First-principles data

L12 Pd3Fe in Pm-3m, (111) surface, 6.6 Å film | r2SCAN | calculated band gap Eg 0.0 eV [experiment: bulk Pd3Fe (Pm-3m): band gap 0 eV (a metal, no gap)]
Sn₂Ni₃Ag₂ in C2/m, (001) facet, t_film = 15.2 Å | PBE | density of states N(E) averaged over approximately EF ± 0.2 eV 0.684 states/eV per atom
PtHfGe₂ in Pmn2₁, (100) facet, t_film = 7.6 Å | PBEsol | density of states N(E) averaged over approximately EF ± 0.2 eV 0.558 states/eV per atom
ordered Mg₀.₄Cd₀.₂Zn₀.₄S in R3m | r2SCAN+SOC | electron effective mass 0.23 m₀
rammelsbergite (nickel diarsenide), (100) facet, t_film = 4.7 Å | PBEsol | electron work function 4.8 eV
NbTaN in P3m1 | MACE-MPA-0 (machine-learned potential) | volume per atom 13 Å³ per atom
AlGa3O6 in Cm | PBE | crystallographic density Dx 5.162 g cm⁻³ | average nearest-neighbor distance 1.852 Å | average distance from Al to its 4 nearest neighbors 1.803 Å
Si₃GeSn₂ in Imm2 | PBE | enthalpy of formation 0.1 eV atom⁻¹
SnTiCaSrO₆ in I4̄ | rigid-ion Morse (force field) (remark: doubtful: the cell and its end members may not have kept one structure) | alloy formation enthalpy from the I4̄2m parent compounds SrCaTi₂O₆ and SrCaSn₂O₆ 0.987 meV/atom
AlIn₂PSb₂ in Cm | PBEsol | vt (polycrystal) 2.321 km/s | ΘD (elastic) 250.4 K
AuGa in Pnma, (010) surface, 3.7 Å film | r2SCAN | electron work function 4.7 eV
CaBe2Ge2 in P4/nmm | MACE-MPA-0 (machine-learned potential) | volume per atom 16 Å³ per atom [experiment: volume 16.03 Å³/atom (diffraction)]